r²SCAN+U run on FeO₄P (I4̄) finished: maximum local magnetic moment = 3.86 Bohr magnetons, net magnetization = 0.00 T, energy of the lowest non-ferromagnetic order relative to the ferromagnetic state = -14.8 meV per magnetic atom [measured: FeO4P (Pnma): ordered moment 4.15 μB (for Fe, at 2 K, by neutron diffraction, on a powder)]
DFT-PBE run on Cd₃CeMg₂Zn (Fmm2) finished: maximum local magnetic moment = 1.02 Bohr magnetons, net magnetization = 0.00 T, absolute DOS spin polarization at EF = 0.0 %, energy of the lowest non-ferromagnetic order relative to the ferromagnetic state = -3 meV per magnetic atom
DFT-r2SCAN run on U3CS (P3m1) (remark: the magnetic order is undecided) finished: maximum local magnetic moment = 1.90 Bohr magnetons, net magnetization = 0.00 T, absolute DOS spin polarization at EF = 0.0 %, energy of the lowest non-ferromagnetic order relative to the ferromagnetic state = -1.5 meV per magnetic atom
r²SCAN+U run on GdO₆ScW (P2₁) (remark: the magnetic order is undecided) finished: maximum local magnetic moment = 6.85 Bohr magnetons, net magnetization = 0.00 T, energy of the lowest non-ferromagnetic order relative to the ferromagnetic state = 0.0 meV per magnetic atom
r²SCAN+U run on CrGaO₆V₂ (R3) finished: maximum local magnetic moment = 2.43 Bohr magnetons, net magnetization = 0.00 T, energy of the lowest non-ferromagnetic order relative to the ferromagnetic state = -21 meV per magnetic atom
DFT-PBE run on Cs₄F₂Fe₄O₇ (P3̄) finished: maximum local magnetic moment = 3.23 Bohr magnetons, net magnetization = 0.00 T, energy of the lowest non-ferromagnetic order relative to the ferromagnetic state = -645 meV per magnetic atom
DFT-r2SCAN run on Cd₂GdKPt₅ (R3̄m) finished: maximum local magnetic moment = 7.07 Bohr magnetons, net magnetization = 0.47 T, absolute DOS spin polarization at EF = 8 %, energy of the lowest non-ferromagnetic order relative to the ferromagnetic state = 2 meV per magnetic atom
DFT-r2SCAN run on BaMn2Si2 (I4/mmm) finished: maximum local magnetic moment = 3.83 Bohr magnetons, net magnetization = 0.00 T, absolute DOS spin polarization at EF = 0.0 %, energy of the lowest non-ferromagnetic order relative to the ferromagnetic state = -155 meV per magnetic atom
DFT-PBE run on GdScSi₂ (Pmn2₁) finished: maximum local magnetic moment = 7.03 Bohr magnetons, net magnetization = 0.00 T, absolute DOS spin polarization at EF = 0.0 %, energy of the lowest non-ferromagnetic order relative to the ferromagnetic state = -9 meV per magnetic atom
DFT-r2SCAN run on Gd₂MgNi₂ (P4/mbm) (remark: the magnetic order is undecided) finished: maximum local magnetic moment = 7.10 Bohr magnetons, absolute DOS spin polarization at EF = 0.0 %
r²SCAN+rVV10 run on Ba₂F₄I₂Mn (I4/mmm) finished: maximum local magnetic moment = 4.19 Bohr magnetons, net magnetization = 0.00 T, energy of the lowest non-ferromagnetic order relative to the ferromagnetic state = -17.9 meV per magnetic atom
DFT-r2SCAN run on Ca₂Fe₂IrO₈ (C2) finished: maximum local magnetic moment = 3.81 Bohr magnetons, net magnetization = 0.00 T, energy of the lowest non-ferromagnetic order relative to the ferromagnetic state = -21 meV per magnetic atom
DFT-r2SCAN run on KFe(CN)2 (Cm) (remark: the magnetic order is undecided) finished: maximum local magnetic moment = 2.63 Bohr magnetons, net magnetization = 0.35 T, energy of the lowest non-ferromagnetic order relative to the ferromagnetic state = 0.1 meV per magnetic atom
DFT-r2SCAN run on Ba₂Bi₂MnO₆ (Imm2) finished: maximum local magnetic moment = 3.42 Bohr magnetons, net magnetization = 0.00 T, absolute DOS spin polarization at EF = 0.0 %, energy of the lowest non-ferromagnetic order relative to the ferromagnetic state = -12 meV per magnetic atom
DFT-PBEsol run on Ti5Se8 (P-3m1) finished: maximum local magnetic moment = 0.28 Bohr magnetons, net magnetization = 0.03 T, absolute DOS spin polarization at EF = 24 %, energy of the lowest non-ferromagnetic order relative to the ferromagnetic state = 10 meV per magnetic atom
DFT-PBE run on Rb3GdI6 (R3) finished: maximum local magnetic moment = 6.91 Bohr magnetons, net magnetization = 0.15 T, energy of the lowest non-ferromagnetic order relative to the ferromagnetic state = 0.0 meV per magnetic atom
r²SCAN+rVV10 run on CoSO₄·H₂O (C2/c) finished: maximum local magnetic moment = 2.58 Bohr magnetons, net magnetization = 0.00 T, energy of the lowest non-ferromagnetic order relative to the ferromagnetic state = -10 meV per magnetic atom
DFT-r2SCAN run on EuS₅Zr₄ (P6̄m2) (remark: the magnetic order is undecided) finished: maximum local magnetic moment = 6.80 Bohr magnetons, net magnetization = 0.44 T, absolute DOS spin polarization at EF = 59 %, energy of the lowest non-ferromagnetic order relative to the ferromagnetic state = 0.0 meV per magnetic atom
r²SCAN+U run on F₁₂Li₅Mn₃ (P1) finished: maximum local magnetic moment = 4.20 Bohr magnetons, net magnetization = 0.00 T, energy of the lowest non-ferromagnetic order relative to the ferromagnetic state = -4 meV per magnetic atom
r²SCAN+U run on LaCrO3 (Pnma) finished: maximum local magnetic moment = 2.37 Bohr magnetons, net magnetization = 0.00 T, energy of the lowest non-ferromagnetic order relative to the ferromagnetic state = -63 meV per magnetic atom [measured: ordered moment 2.8 μB (perovskite, for Cr)]
DFT-r2SCAN run on Co2As (P-62m) finished: maximum local magnetic moment = 1.66 Bohr magnetons, net magnetization = 0.36 T, absolute DOS spin polarization at EF = 13 %
DFT-r2SCAN run on Al₄Cr (I4/m) finished: maximum local magnetic moment = 2.77 Bohr magnetons, net magnetization = 0.00 T, absolute DOS spin polarization at EF = 0.0 %, energy of the lowest non-ferromagnetic order relative to the ferromagnetic state = -116 meV per magnetic atom
r²SCAN+U run on LiCrF4 (P21/c) finished: maximum local magnetic moment = 2.37 Bohr magnetons, net magnetization = 0.00 T, energy of the lowest non-ferromagnetic order relative to the ferromagnetic state = -2 meV per magnetic atom
DFT-PBE run on Li2Ni6B (Fm-3m) finished: maximum local magnetic moment = 0.29 Bohr magnetons, net magnetization = 0.20 T, absolute DOS spin polarization at EF = 62 %, energy of the lowest non-ferromagnetic order relative to the ferromagnetic state = 9 meV per magnetic atom
DFT-r2SCAN run on Mn₂VZn (Fm3̄m) finished: maximum local magnetic moment = 3.45 Bohr magnetons, net magnetization = 0.92 T, absolute DOS spin polarization at EF = 5 %
r²SCAN+U run on CoLiO₉P₃ (P1) (remark: the magnetic order is undecided) finished: maximum local magnetic moment = 2.65 Bohr magnetons, net magnetization = 0.23 T
r²SCAN+U+rVV10 run on Mn(HCO₃)₂ (P2₁/c) finished: maximum local magnetic moment = 4.24 Bohr magnetons, net magnetization = 0.00 T, energy of the lowest non-ferromagnetic order relative to the ferromagnetic state = -7 meV per magnetic atom
r²SCAN+U+rVV10 run on Cl₆Fe₃O (P1̄) finished: maximum local magnetic moment = 3.59 Bohr magnetons, net magnetization = 0.00 T, energy of the lowest non-ferromagnetic order relative to the ferromagnetic state = -126.3 meV per magnetic atom
r²SCAN+rVV10 run on BiGdI₆ (R3̄) finished: maximum local magnetic moment = 7.01 Bohr magnetons, net magnetization = 0.22 T, energy of the lowest non-ferromagnetic order relative to the ferromagnetic state = 0.0 meV per magnetic atom
DFT-r2SCAN run on FeH3 (Pm-3m) finished: maximum local magnetic moment = 2.05 Bohr magnetons, net magnetization = 0.00 T, absolute DOS spin polarization at EF = 0.0 %, energy of the lowest non-ferromagnetic order relative to the ferromagnetic state = -145 meV per magnetic atom
DFT-r2SCAN run on Ga₅Mn₂ (P4/mbm) (remark: the magnetic order is undecided) finished: maximum local magnetic moment = 2.87 Bohr magnetons, net magnetization = 0.58 T, absolute DOS spin polarization at EF = 27 %, energy of the lowest non-ferromagnetic order relative to the ferromagnetic state = 1 meV per magnetic atom [measured: ordered moment 1.777 μB (for Mn, neutron diffraction), saturation moment per atom 0.3871 μB (magnetisation measurement)]
r²SCAN+U run on NiO₃Y (R3̄) finished: maximum local magnetic moment = 1.47 Bohr magnetons, net magnetization = 0.22 T, energy of the lowest non-ferromagnetic order relative to the ferromagnetic state = 30 meV per magnetic atom [measured: NiO3Y (monoclinic distorted perovskite, insulating state, P21/c): ordered moment 0.7 μB (powder, for Ni)]